First-principles data

ordered Si0.5Ge0.5 [Pmma], -3% biaxial strain parallel to (100), zero out-of-plane strain
functional: PBEsol
mean distance to the nearest neighbour: 2.335 Å
shortest distance from Ge to its first shell of neighbours: 2.341 Å
longest distance from Ge to its first shell of neighbours: 2.395 Å

defect chalcopyrite zinc indium selenide
functional: PBEsol
volume: 26.3 Å³/atom
experiment: volume 26.60 Å³/atom (diffraction)

K4CdAsP [R3m]
functional: r2SCAN
energy of formation: -0.51 eV/atom

CoIr2 [P-3m1], (0001) plane strained biaxially by +3%
functional: PBEsol
lattice constant a: 2.743 Å
lattice constant c: 6.260 Å
density: 18.05 g/cm³
mean distance to the nearest neighbour: 2.566 Å
shortest distance from Co to its first shell of neighbours: 2.566 Å
longest distance from Co to its first shell of neighbours: 2.743 Å

tantalum monocarbide [P63/mmc], initially NiAs-type
functional: SevenNet-0 (machine-learned potential)
energy of formation: -0.32 eV/atom
experiment: TaC (Fm-3m): formation enthalpy -143.6 kJ/mol, or -0.7442 eV/atom (298 K)

SnSi5C6 [Cm], (001) plane strained biaxially by -1.2%
functional: r2SCAN
hole mass (harmonic mean over directions): 0.524 m_e

ordered GeSe0.75Te0.25 [Pm]
functional: SCAN
remark: doubtful: it includes the strain energy of another functional's geometry
energy of formation: -0.13 eV/atom

ordered Zn0.5Cd0.5Te [P-4m2]
functional: r2SCAN
lattice constant a: 4.460 Å
lattice constant c: 6.389 Å
density: 5.657 g/cm³
mean distance to the nearest neighbour: 2.707 Å
shortest distance from Cd to its first shell of neighbours: 2.821 Å
longest distance from Cd to its first shell of neighbours: 2.821 Å

ordered NiCl1.5Br0.5 [C2/m], (001) plane strained biaxially by +3%
functional: r2SCAN
net moment: 0.67 μB/atom

cuprous aluminum chloride [P-42c], +1% strain along the [001] axis, no transverse cell relaxation
functional: MACE-MPA-0+D3(BJ) (machine-learned potential)
energy relative to the unstrained cell: 0.199 meV/atom
uniaxial stress, positive in tension: 0.258 GPa

Ba2ZrPbO6 [P4/mmm], uniaxial [001] strain of -1.5%
functional: PBEsol
energy relative to the unstrained cell: 2.855 meV/atom
uniaxial stress, positive in tension: -3.878 GPa

BiGaSeTe2, 2D sheet
functional: MACE-MPA-0 (machine-learned potential)
mean in-plane Young's modulus of the sheet: 44.80 N/m

CuVOSe [Pmm2]
functional: PET-OMat-S (machine-learned potential)
remark: doubtful: it relaxed to a cell whose proportions differ from the given one's by over 8%
lowest optical phonon at the zone centre (negative if imaginary): 74.71 cm⁻¹

ordered Ge0.5Si0.5O2 [P21]
functional: LDA+U
volume: 12.5 Å³/atom

Mn2PCl [P3m1]
functional: rVV10
volume: 21.0 Å³/atom

TiSn2PtS8 [P2/m]
functional: optB88-vdW
remark: doubtful: it includes the strain energy of another functional's geometry
energy of formation: -0.76 eV/atom

SrGe2O5 [P-1]
functional: SevenNet-0 (machine-learned potential)
shear modulus (Hill average): 43.62 GPa
Young's modulus (Hill average): 115.7 GPa
Poisson's ratio (Hill average): 0.326
longitudinal speed of sound in a polycrystal: 5.696 km/s
transverse speed of sound in a polycrystal: 2.897 km/s
elastic Debye temperature: 416.5 K

InLiSe [P4/mmm]
functional: WC
density of states within about 0.2 eV of the Fermi level: 0.340 states/eV per atom
mean Fermi velocity: 7.160 10⁵ m/s

SnSi11 [P-4m2]
functional: r2SCAN
lowest optical phonon at the zone centre (negative if imaginary): 70.61 cm⁻¹

AgGa [Pm-3m], in the unit cell of IrGa
functional: r2SCAN
remark: without LO-TO splitting
top optical phonon: 194 cm-1

Ag2InN2I [I-4m2], (001) plane strained biaxially by +0.5%
functional: PBEsol
density of states within about 0.2 eV of the Fermi level: 0.330 states/eV per atom
energy relative to the unstrained cell: 0.598 meV/atom
mean in-plane stress, positive in tension: 1.120 GPa

Y4Sc3InN8 [P2/m], uniaxial [001] strain of -2%
functional: PBEsol
energy relative to the unstrained cell: 5.411 meV/atom
uniaxial stress, positive in tension: -6.537 GPa

Sr2RuNbO6 [P4/mmm]
functional: PBEsol
volume: 12.4 Å³/atom

Pb2HfTiO6 [Pmm2], uniaxial [010] strain of +2%
functional: PBEsol
remark: doubtful
hole mass (harmonic mean over directions): 0.517 m_e

Fe3CoMn3 [Cm]
functional: PBEsol
remark: doubtful
shortest distance from Mn to its first shell of neighbours: 2.394 Å
longest distance from Mn to its first shell of neighbours: 2.440 Å

Mn6IrPtN2 [P4/mmm]
functional: PBE
remark: doubtful
energy of formation: -0.33 eV/atom

TaInS2 [P-6m2], uniaxial [1-100] strain of +0.5%
functional: PBE
volume: 21.7 Å³/atom

willemite-II Si3N4 [I-43d]
functional: PBEsol
remark: without LO-TO splitting
top optical phonon: 921 cm-1
experiment: Si3N4 (P63/m): highest zone-centre phonon 1047 cm⁻¹ (Raman)

Cd2Hg2S3Se [R3m]
functional: Stillinger-Weber (force field)
remark: without LO-TO splitting
top optical phonon: 364 cm-1

Sn4CGe3 [Amm2]
functional: LDA
density of states within about 0.2 eV of the Fermi level: 0.126 states/eV per atom

fcc copper
functional: PBEsol
volume: 11.4 Å³/atom
experiment: volume 11.50 Å³/atom (diffraction)

Hg6S3Te2Se [P31m], in the unit cell of Cd6S3Te2Se
functional: PET-OMAD-S (machine-learned potential)
remark: without LO-TO splitting
top optical phonon: 254 cm-1